DFT results

LDA predicts that monoclinic Al2InBNP3 (space group #8) has a calculated bandgap of 0.0 eV.
r2SCAN gives SrCdS2O8 (space group R-3) an electron band mass of 0.59 m_0.
PBEsol predicts that V2Fe (space group Cmcm) (on the lattice of Ti2Fe) has a density of states within about 0.2 eV of the Fermi energy of 1.155 states/eV per atom, a spin polarization ratio near the Fermi energy of 40.86 % and a maximum local spin moment of 1.217 μ_B.
r2SCAN gives rhombohedral lead zinc tin selenide Pb2ZnSnSe4 (space group #166) (remark: doubtful: the gap is so narrow that the bands may be crossed or inverted) a calculated minimum direct energy gap of 0.263 eV.
PBEsol gives InS (space group Pnnm) (+0.5% biaxial strain in the (001) plane) an energy relative to the unstrained structure of 0.334 meV atom⁻¹ and an average in-plane normal stress (+ tensile, − compressive) of 0.459 GPa.
PBEsol gives trigonal HgCd5S3Se3 (space group #156) a c33 of 88.59 GPa, a c44 of 13.76 GPa, a ν_H of 0.368, a longitudinal sound velocity v_l (polycrystalline) of 3.682 km/s, an aggregate shear-wave velocity V_S of 1.682 km/s and a θ_D from elastic constants of 189.3 K.
PET-OMAD-S (machine-learned potential) gives Y2In2Se (space group C2/m) an atomic volume of 25 Å3/atom.
r2SCAN gives cubic intermetallic SrIn5 (space group #216) an E_f of -0.2 eV per atom.
r2SCAN gives LaScRhSi2 (space group I-4m2) a basal-plane resistivity due to electron-phonon scattering at 300 K of 58.67 μΩ cm, a phonon resistivity ρ_ph parallel to c at T = 300 K of 82.01 μΩ cm, an electron-phonon coupling constant λ of 0.541 and an average distance an electron travels between collisions at 300 K of 3.690 nm.
r2SCAN+SOC gives orthorhombic intermetallic ScRuGa (space group #63) an atomic volume of 17 Å3/atom.
PET-OMAD-S (machine-learned potential) predicts that SrCaTi2N4 (space group P4mm) has a lowest Γ-point phonon frequency excluding acoustic modes (imaginary reported as negative) of 123.2 cm^-1.
PBEsol+D3(BJ) predicts that trigonal ordered Mg0.5Cd0.5S0.5Te0.5 (space group #156) (+0.5% [0001] uniaxial strain) has a calculated minimum direct energy gap of 0.655 eV.
HSEsol gives CaZrN2 (space group R-3m) a calculated minimum direct energy gap of 2.075 eV.
BEEF-vdW predicts that AgHg2GaTe4 (space group I-42m) (-2.4% biaxial strain in the (001) plane) (remark: without LO-TO splitting) has a highest optical phonon frequency at Γ of 179 cm^-1.
HSE06 gives MgPdF6 (space group Fm-3m) an E_f of -2.2 eV per atom.
HSE06 predicts that tetragonal ordered In0.75Al0.25P (space group #121) has a calculated minimum direct energy gap of 2.006 eV. Experimentally, In0.75Al0.25P (alloy, P63mc) has a band gap of 2.05 eV (nanostructure, 300 K, cathodoluminescence).
HSE06 predicts that Sr2RuAuSi2 (space group P-4m2) has a density of states within about 0.2 eV of the Fermi energy of 0.309 states/eV per atom.
HISS gives cubic intermetallic La7In (space group #225) (under uniaxial strain of +4.5% in the [110] direction, other dimensions fixed) a density of states within about 0.2 eV of the Fermi energy of 1.221 states/eV per atom, an energy relative to the unstrained structure of 10.03 meV atom⁻¹ and an applied uniaxial stress (σ > 0 for tension) of 1.895 GPa.
TM predicts that rhombohedral intermetallic Fe2Ni2Al (space group #166) has a density of states within about 0.2 eV of the Fermi energy of 0.909 states/eV per atom, a spin polarization ratio near the Fermi energy of -53.31 % and a maximum local spin moment of 2.475 μ_B.
r2SCAN gives orthorhombic hafnium tantalum niobium carbide HfTaNbC3 (space group #44) (-1.5% [100] uniaxial strain) a lowest Γ-point phonon frequency excluding acoustic modes (imaginary reported as negative) of 133.4 cm^-1.
MS1 predicts that rhombohedral rubidium gold hydride Rb2AuH (space group #166) has a hole effective mass (harmonic mean over directions) of 0.903 m_0.
optB88-vdW predicts that monoclinic InAl3Ga3P4Sb3 (space group #8) (+3% biaxial strain parallel to (001), zero out-of-plane strain) (remark: doubtful: the gap is so narrow that the bands may be crossed or inverted) has a calculated minimum direct energy gap of 0.134 eV.
HSE06 gives orthorhombic intermetallic Ni5Tl (space group #65) (remark: doubtful: the cell isn't fully relaxed) an E_f of 0.1 eV per atom.
HSE06 gives trigonal ordered Na0.5Li0.5NbS2 (space group #164) a mass per unit volume of 4.303 g/cm^3, a ⟨d_NN⟩ of 2.534 angstrom, an a-axis length of 3.367 angstrom, a lattice parameter c of 13.52 angstrom and an average distance from the Nb site to its 6 nearest neighbors of 2.488 angstrom.
HSE06 predicts that trigonal ordered Hg0.125Zn0.875S0.75Te0.25 (space group #156) (biaxially strained by +1% in the (0001) plane) has a calculated bandgap of 1.0 eV.
SevenNet-l3i5 (machine-learned potential) predicts that orthorhombic cadmium aluminum boride CdAlB4 (space group #71) has a lowest Γ-point phonon frequency excluding acoustic modes (imaginary reported as negative) of -307.2 cm^-1.
r2SCAN predicts that GeSiO4 (space group Cmmm) (-0.8% biaxial strain in the (010) plane) has an atomic volume of 8 Å3/atom.
r2SCAN predicts that orthorhombic TiSi3C4 (space group #38) has an a-axis length of 3.132 angstrom, a lattice parameter b of 6.315 angstrom, a lattice parameter c of 8.920 angstrom, a mass per unit volume of 3.391 g/cm^3, a ⟨d_NN⟩ of 1.903 angstrom and a shortest Si–X distance (X in the first shell) of 1.875 angstrom.
HSE06 predicts that rhombohedral MgSc2GeO6 (space group #148) (in the MgY2GeO6 lattice) has a calculated minimum direct energy gap of 6.188 eV.
PBEsol predicts that cubic intermetallic YCu2Pb (space group #225) has a density of states within about 0.2 eV of the Fermi energy of 0.325 states/eV per atom, an average band velocity magnitude at E_F of 8.655 10⁵ m/s, a VRH shear modulus G of 29.88 GPa, a VRH Young's modulus of 80.19 GPa, a c11 of 111.0 GPa and a c12 of 71.22 GPa.
HSE06 gives orthorhombic intermetallic Ti2Al (space group #63) an atomic volume of 16 Å3/atom.
HSE06 predicts that rhombohedral ordered Cd0.8Mg0.2Se0.2Te0.8 (space group #160) has a mass per unit volume of 5.239 g/cm^3, a ⟨d_NN⟩ of 2.774 angstrom, an a-axis length of 4.569 angstrom, a lattice parameter c of 55.92 angstrom and an average distance from the Mg site to its 4 nearest neighbors of 2.794 angstrom.